Calculated properties

- Si₃C₂Ge (I4̄m2), +3% (100) biaxial strain, out-of-plane dimension fixed: DFT (r2SCAN) calculated E_g 0.00 eV
- AlCa₂AsO₆ (Fm3̄m): DFT (LDA) calculated E_g 1.83 eV
- InTlRb₂O₄ (P2/m), ε_biax = -2% in the (010) plane: r2SCAN0 calculated E_g 3.49 eV
- Ge₅C₃ (Cm), ε_biax = +1% in the (001) plane: r2SCAN+SOC calculated E_g 0.00 eV
- L12 TaRh3 (Pm-3m), +1.2% uniaxial strain along [001]: WC calculated E_g 0.00 eV
- CrTi₅ (P1̄): hybrid DFT (HSE06) calculated E_g 0.00 eV
- PtInHf₄N₂ (P6̄m2): hybrid DFT (HSE06) calculated E_g 0.00 eV
- Be₂CsBO₃F₂ (R32): HSE06@PBE calculated E_g 7.92 eV; vs experiment: optical gap = 8.23 eV (UV absorption edge)